According to HSEsol, TiAu4 in I4/m (-2% biaxial strain in the (001) plane) has a calculated band gap of 0.00 eV.
According to r²SCAN, cubic LaAlO3 in Pm-3m (+1% biaxial strain in the (001) plane) has a V/N of 11.0 Å^3/atom. In experiments on unstrained LaAlO3 (Pm-3m), the volume is 11.11 Å³/atom (diffraction).
According to PET-OMat-S (machine-learned potential), Ni2FeAl in Fm-3m has a lowest ω_opt(Γ) (< 0 if imaginary) of 136.7 cm^-1.
At the r²SCAN level, orthorhombic SbAl4PAs4 in Imm2, orthorhombic shows a calculated band gap of 0.00 eV.
According to optB88-vdW, tetragonal tantalum ruthenium silicide TaRu5Si4 in P4/mmm, tetragonal (remark: doubtful: it includes the strain energy of another functional's geometry) has a ΔE_f of -0.40 eV per atom.
At the PBEsol level, delta′-dititanium nitride (under uniaxial strain of +1.2% in the [001] direction) shows a V/N of 12.4 Å^3/atom. Experiment gives unstrained Ti2N (I41/amd) a volume of 12.58 Å³/atom (diffraction).
According to r²SCAN, Ce2CoIr3B4C2 in C222 has a V/N of 12.3 Å^3/atom.
According to r²SCAN, monoclinic Pd3Ni2 intermetallic in C2/c, monoclinic (AFM, alternating (001) planes) has a mass per unit volume of 10.74 g cm⁻³ and a mean nearest-neighbour distance of 2.577 Å.
According to PBEsol, tetragonal Ru4Mn2SiGe in P4/mmm, tetragonal has a net spin moment of 0.75 μB per atom.
At the r²SCAN level, triclinic C6H16O14 in P-1, triclinic (P = 2 GPa) shows a hole effective mass (harmonic mean over directions) of 1.708 m_e.
At the HSE06 level, rhombohedral calcium yttrium selenide CaYSe2 in R-3m, rhombohedral shows a calculated band gap of 0.00 eV.
At the LDA level, Ti2Mo3 in R-3m shows a calculated band gap of 0.00 eV.
At the MS0 level, trigonal Cd6Cs3Rb3AsP5 in P31m, trigonal shows a hole effective mass (harmonic mean over directions) of 0.107 m_e.
According to PBEsol, trigonal cadmium copper oxide CdCu7O8 in P3m1, trigonal (-1% isotropic strain within the (0001) plane) has a DOS near E_F (about ±0.4 eV) of 1.006 states/eV per atom, a strain energy E_s of 1.020 meV/atom and a mean biaxial stress (tension positive) of -1.394 GPa.
According to r²SCAN, Pb3ZrTiSnO9 in Cm (-1.5% biaxial strain in the (010) plane, other dimensions held) (remark: doubtful) has a conduction-band effective mass of 0.41 m_e.
At the LDA level, Mn2CoSi in F-43m shows a ΔE_f of -0.36 eV per atom.
At the HSE06+D3 level, hexagonal ZrS2 (zirconium disulfide) in P6_3mc, hexagonal (+0.5% isotropic strain within the (0001) plane) shows a calculated band gap of 1.95 eV. In experiments on unstrained ZrS2 (phase not stated), the band gap is 1.68 eV (indirect).
At the HSE06 level, Fe2In3 in P-3m1 (+2% biaxial strain in the (0001) plane) shows a calculated band gap of 0.00 eV.
At the PBEsol level, tetragonal Zn2Au2Co2ZrHf in P-4m2, tetragonal shows a ΔE_f of -0.26 eV per atom.
According to LDA (VWN), orthorhombic chromium ruthenium phosphide CrRuP in Pnma, orthorhombic has a largest single-site spin moment (m_max) of 2.487 μB.
At the r²SCAN level, orthorhombic AgSbTe2 (silver antimony telluride) in Amm2, orthorhombic shows a V/N of 28.0 Å^3/atom. In the lab, AgSbTe2 (P4/mmm) shows a volume of 27.91 Å³/atom (293 K, diffraction).
At the PBEsol level, hexagonal manganese cadmium gallium carbide Mn4CdGaC2 in P-6m2, hexagonal shows a V/N of 11.4 Å^3/atom.
According to r²SCAN, gamma''-Ni3Nb (under uniaxial strain of +1% in the [001] direction) has a lattice constant a of 3.593 Å, a cell length c of 7.492 Å, a mass per unit volume of 9.236 g cm⁻³, a mean nearest-neighbour distance of 2.541 Å, a minimum distance from Ni to its nearest neighbors of 2.541 Å and a distance from nickel to the furthest atom in its first coordination sphere of 2.595 Å. As measured, unstrained Ni3Nb (D022, I4/mmm) has a = 3.62, c = 7.41 Å.
According to LDA, NOBr in Pnma has a B_0 of 25 GPa.